## MgZnSi (space group F-43m)
HSE results
computed E_gap: 0.00 eV

## AgAsS2 (space group Cc)
r²SCAN results
computed E_gap: 1.37 eV
observed: AgAsS2 (C2/c): band gap 1.95 eV (powder, diffuse reflectance absorption edge)

## Tl₂K₂RbCl₅ (space group #71)
r²SCAN shifted to the HSE06 gap with spin–orbit coupling results
refractive index na at 589 nm: 1.83
index of refraction for b-polarized light (589 nm): 1.87
RI at 589 nm (along c): 1.84

## Pd₃NiCs₂F₁₂ (space group #12)
r²SCAN+U results
modulus of the nickel nuclear quadrupole coupling e²Qq/h: 19.6 MHz
highest zero-field quadrupole resonance frequency of the Ni nuclei: 9.85 MHz